Computed values

[PBEsol on HSE06 bands+SOC] B₃As₂Sb (space group I4̄m2): electron mobility averaged over all directions at room temperature = 1092 cm²/Vs, μ_e in the basal plane at room temperature = 1495 cm²/Vs, electron mobility μ_e in the c direction at room temperature = 287.7 cm²/Vs, mean μ_e in the strained plane at room temperature = 1495 cm²/Vs, cross-plane electron mobility (normal to the strained plane, 300 K) = 287.7 cm²/Vs, hole mobility μ_h at room temperature (averaged over directions) = 4663 cm²/Vs
[PBEsol on HSE06 bands+SOC] Li₂SrSe₂ (space group P3̄m1): electron mobility averaged over all directions at room temperature = 21.25 cm²/Vs, μ_e in the basal plane at room temperature = 28.94 cm²/Vs, electron mobility μ_e in the c direction at room temperature = 5.878 cm²/Vs
[PBEsol on HSE06 bands+SOC] Y2ScInN4 (space group Cmmm) (remark: doubtful): electron mobility averaged over all directions at room temperature = 261.4 cm²/Vs, electron mobility parallel to the applied stress at room temperature = 99.43 cm²/Vs, average electron mobility perpendicular to the stress at room temperature = 342.4 cm²/Vs
[PBEsol on HSE06 bands+SOC] GaAlN₂ (space group P4/mmm): electron mobility averaged over all directions at room temperature = 1012 cm²/Vs, μ_e in the basal plane at room temperature = 921.5 cm²/Vs, electron mobility μ_e in the c direction at room temperature = 1194 cm²/Vs, mean μ_e in the strained plane at room temperature = 1058 cm²/Vs, cross-plane electron mobility (normal to the strained plane, 300 K) = 921.5 cm²/Vs [measured: Al0.5Ga0.5N (alloy, P63mc): electron mobility 33.6 cm²/(V s) (film, doped, 1.4e+18 carriers per cm³, 295 K, Hall mobility, van der Pauw Hall effect), electron mobility 74 cm²/(V s) (film, 4.4e+18 carriers per cm³, n-type, Si-In co-doped)]
[PBEsol on HSE06 bands+SOC] zinc-blende GaAs (space group F-43m), +4.5% uniaxial strain along [001]: electron mobility averaged over all directions at room temperature = 10850 cm²/Vs, electron mobility parallel to the applied stress at room temperature = 9877 cm²/Vs, average electron mobility perpendicular to the stress at room temperature = 11340 cm²/Vs, hole mobility μ_h at room temperature (averaged over directions) = 926.2 cm²/Vs, hole mobility along the stress direction at room temperature = 535.7 cm²/Vs, 300 K mobility of holes averaged over directions perpendicular to the stress = 1122 cm²/Vs [measured: unstrained GaAs (F-43m): electron mobility 8500 cm²/(V s) (300 K, handbook's upper value for pure samples), hole mobility 400 cm²/(V s) (300 K, handbook's upper value for pure samples)]
[PBEsol on HSE06 bands+SOC] MgZn₂S₃ (space group P3m1), +1% (0001) biaxial strain: electron mobility averaged over all directions at room temperature = 331.7 cm²/Vs, mean μ_e in the strained plane at room temperature = 343.5 cm²/Vs, cross-plane electron mobility (normal to the strained plane, 300 K) = 308.1 cm²/Vs, hole mobility μ_h at room temperature (averaged over directions) = 21.55 cm²/Vs, mean in-plane hole mobility at room temperature (plane of strain) = 19.64 cm²/Vs, p-type carrier mobility at room temperature, perpendicular to the plane of applied strain = 25.37 cm²/Vs
[PBEsol on HSE06 bands+SOC] YSc₂InN₄ (space group I4/mmm), uniaxial strain ε = +1% along [110]: electron mobility averaged over all directions at room temperature = 216.7 cm²/Vs, electron mobility parallel to the applied stress at room temperature = 297.9 cm²/Vs
[PBEsol on HSE06 bands+SOC] Mg₂CdZnO₄ (space group P4mm), -3% (001) biaxial strain: electron mobility averaged over all directions at room temperature = 119.5 cm²/Vs, mean μ_e in the strained plane at room temperature = 139.2 cm²/Vs, cross-plane electron mobility (normal to the strained plane, 300 K) = 80.28 cm²/Vs